Simulation summary

* cubic strontium titanium oxide, +1% axial strain in the [001] direction: r2SCAN+D3(BJ) volume 12 Å³/atom [measured: unstrained SrTiO3 (Pm-3m): volume 11.91 Å³/atom (diffraction)]
* Ag2B (space group P42/mnm): DFT (PBE) lattice constant a 5.085 angstrom, c-axis lattice parameter 3.660 angstrom, mass density 7.949 g/cm3, mean nearest-neighbor separation 2.212 angstrom
* Zn2SeTe (space group R3m), uniaxial strain ∥ [0001]: +3%, transverse dimensions constant: DFT (r2SCAN) strain energy per atom 6.699 meV per atom, uniaxial normal stress (compression negative) 3.070 GPa
* BeZn2 (space group Amm2), -1% biaxial strain in the (100) plane: MACE-MPA-0 (machine-learned potential) strain energy per atom 1.027 meV per atom, average of the two in-plane principal stresses (tension taken as positive) -1.352 GPa
* Pb4CdSeTe4 (space group R3m): DFT (PBE) harmonic average of the effective mass of holes over crystal directions 0.335 m₀
* NbYCaBaO6 (space group F-43m): DFT (r2SCAN) theoretical minimum direct energy gap 3.452 eV
* Ti3SrBa2O9 (space group Cm), ε_biax = +1% in the (001) plane, all other strains zero: DFT (PBE) (remark: doubtful) harmonic average of the effective mass of holes over crystal directions 1.544 m₀
* NaCl-type strontium monoselenide, +1.2% axial strain in the [001] direction: DFT (PBEsol) mass density 4.612 g/cm3, mean nearest-neighbor separation 3.093 angstrom, distance from strontium to the closest atom in its first coordination shell 3.093 angstrom, maximum distance from Sr to its first-shell neighbors 3.135 angstrom, strain averaged over the two transverse directions -0.145 % [measured: unstrained SrSe (Fm-3m): density 4.54 g/cm³]